In experiments on InNbO4 (P2/c), the volume is 11.96 Å³/atom (diffraction). PET-MAD-S 1.6 (machine-learned potential) predicts that the indium niobium oxide InNbO$_{4}$ (space group I4$_{1}$md, no. 109) has a volume of 12.3 Å³ per atom.

GGA-PBEsol predicts that the strontium calcium palladium silicide Sr$_{2}$CaPd$_{3}$Si$_{6}$ (space group C2/m, no. 12) has a volume of 19.7 Å³ per atom.

HSE06 gives the rubidium sodium cadmium oxide RbNaCdO$_{2}$ (space group C2/m, no. 12) a volume of 18.0 Å³ per atom.

LDA gives intermetallic Nb$_{2}$MoRu (space group P4/mmm, no. 123) a volume of 15.5 Å³ per atom.

HSE06 predicts that InAgSTe (space group Cc, no. 9) has a volume of 29.1 Å³ per atom.

LAK gives the potassium lead tin antimonide K$_{2}$PbSnSb$_{2}$ (space group P3m1, no. 156) a volume of 39.5 Å³ per atom.

HSE06 gives Zn$_{3}$Pb$_{2}$Se$_{3}$Te$_{2}$ (space group R3m, no. 160) a volume of 31.2 Å³ per atom.

MACE-MPA-0 (machine-learned potential) gives Cs2KZrOH5 (space group I4mm) (+0.5% uniaxial strain along [100]) a volume of 21.2 Å³ per atom.

r2SCAN+SOC predicts that intermetallic Ta$_{4}$Nb$_{4}$NiPd$_{3}$ (space group I4mm, no. 107) (at p = 3 GPa) has a volume of 16.3 Å³ per atom.

HSEsol+SOC gives SrGa2Si2 (space group P-3m1) a volume of 21.9 Å³ per atom.

As measured, unstrained Ti2Sr3O7 (I4/mmm) has a volume of 12.92 Å³/atom (diffraction). MACE-MPA-0 (machine-learned potential) gives Ruddlesden–Popper Ti$_{2}$Sr$_{3}$O$_{7}$ (biaxial ε$_{∥}$ = +1.6%, (001) plane) a volume of 13.5 Å³ per atom.

SCAN gives intermetallic Na$_{2}$Rh (space group Fm-3m, no. 225) (at p = 1 GPa) a volume of 24.6 Å³ per atom.

GGA-PBEsol predicts that HfGe$_{2}$Si$_{3}$N$_{8}$ (space group R-3m, no. 166) has a volume of 9.7 Å³ per atom.

HSE06 gives the silver indium iodide Ag$_{3}$In$_{2}$I$_{5}$ (space group C2/m, no. 12) a volume of 34.2 Å³ per atom.

N12 gives intermetallic BaPt$_{3}$Ga$_{4}$ (space group P4/mmm, no. 123) a volume of 19.5 Å³ per atom.

r²SCAN gives the zirconium platinum gallium antimonide Zr$_{2}$Pt$_{2}$GaSb (space group I-42d, no. 122) (at p = 2 GPa) a volume of 20.5 Å³ per atom.

BEEF-vdW gives intermetallic SrPd$_{2}$In (space group R-3m, no. 166) a volume of 24.9 Å³ per atom.

Stillinger-Weber (force field) predicts that the cadmium mercury selenide Cd$_{3}$HgSe$_{4}$ (space group P-43m, no. 215) has a volume of 27.8 Å³ per atom.

LDA gives the rubidium lithium iridium bromide Rb$_{2}$LiIrBr$_{6}$ (space group P-3m1, no. 164) a volume of 27.0 Å³ per atom.

HSE06 gives monoclinic Al2GaInSb4 (space group C2/m) a volume of 24.6 Å³ per atom.

GGA-PBEsol predicts that Zn$_{3}$S$_{2}$Se (space group Cmc2$_{1}$, no. 36) has a volume of 20.2 Å³ per atom.

GGA-PBEsol gives the magnesium zinc oxide Mg$_{3}$ZnO$_{4}$ (space group C2/m, no. 12) (biaxial ε$_{∥}$ = +0.75%, (100) plane) a volume of 9.5 Å³ per atom.

PET-OMAD-S (machine-learned potential) predicts that the lanthanum silicide LaSi$_{5}$ (space group Immm, no. 71) has a volume of 17.8 Å³ per atom.

HSE06 gives BeHg3S2Se2 (space group Fmm2) a volume of 24.0 Å³ per atom.